optB88-vdW run on Ga₄InAs₄Sb (space group Imm2), (100) facet, 8.3 Å thick layer finished: E_vac − E_VBM = 4.8 eV
r2SCAN meta-GGA run on Ga₂In₂SeTe₃ (space group Cm) finished: density of states N(E) averaged over approximately EF ± 0.4 eV = 0.379 states/eV per atom
r2SCAN meta-GGA run on Nb₂Ti (space group I4/mmm) finished: density of states N(E) averaged over approximately EF ± 0.2 eV = 1.743 states/eV per atom, Fermi velocity averaged over the Fermi surface = 3.232 10⁵ m/s
r2SCAN+rVV10 run on skippenite (Bi₂Se₂Te), Hf at the Bi position, 1-in-14 replacement finished: cell parameter a = 4.258 Å, unit-cell parameter c = 29.37 Å, ⟨d⟩ from the doped site to its 6 NNs = 2.815 Å, change in cell volume per atom = -0.446 %
DFT (PBEsol) run on KTaO3 (space group Pm-3m), Pb substituting for K, 1 in 8 (remark: doubtful) finished: substitution energy E_sub = 2.3 eV
DFT-LDA run on Zn₈Zr₃Sc (space group P3m1) finished: density of states N(E) averaged over approximately EF ± 0.4 eV = 0.955 states/eV per atom
PET-MAD-S 1.6 (machine-learned potential) run on ZrTi3V6Ir2 (space group R3m) finished: bulk modulus K = 158 GPa
DFT (PBEsol) run on chalcopyrite CuBS₂, Au at the Cu position, 1-in-8 replacement finished: substitution energy E_sub = 1.4 eV
r2SCAN+rVV10 run on AlAgRuTi (space group I4̄m2), (100) facet, 3.7 Å thick layer finished: surface energy γ = 1.8 J/m²
r2SCAN+D3(BJ) run on Nb2Mo3S7Se3, sheet (remark: doubtful) finished: E_vac − E_VBM = 6.1 eV
HSE06 hybrid DFT run on hexagonal-diamond Ge (space group P6₃/mmc), Au at a substitutional site, 1-in-48 replacement finished: calculated electronic gap between occupied and empty levels = 0.000 eV
r2SCAN meta-GGA run on Ba5Nb4O15 (space group P-3m1) finished: theoretical density = 6.239 g/cm3, mean nearest-neighbor separation = 2.097 Å, cell parameter a = 5.811 Å, unit-cell parameter c = 11.82 Å, average nearest-neighbor distance around Nb (CN = 3) = 1.892 Å [measured: a = 5.795, c = 11.788 Å (298 K, diffraction)]
r2SCAN meta-GGA run on Hf₄C₂SbTe (space group P6̄m2), Mo at the Sb position, 1-in-4 replacement finished: density of states N(E) averaged over approximately EF ± 0.4 eV = 0.326 states/eV per atom
HSE06 hybrid DFT run on AuCs₃Ge₄ (space group Pmmn), (001) facet, 12.2 Å thick layer finished: mean nearest-neighbor separation = 2.954 Å, distance between the top and bottom atomic planes of the slab = 11.27 Å, shortest nearest-neighbor distance = 2.530 Å
r2SCAN meta-GGA run on Co₁₀WCr (space group Cm) (remark: doubtful) finished: density of states N(E) averaged over approximately EF ± 0.4 eV = 0.902 states/eV per atom, spin polarization ratio near the Fermi energy = -45.84 %, highest spin magnetic moment among all atomic sites = 2.101 μB, energy of mixing ΔE_mix (reference states: CrCo₅ and WCo₅, both in space group Amm2) = -6.113 meV/atom
r2SCAN meta-GGA run on Ga₂MoTi₂ (space group P4/mbm) finished: density of states N(E) averaged over approximately EF ± 0.4 eV = 0.638 states/eV per atom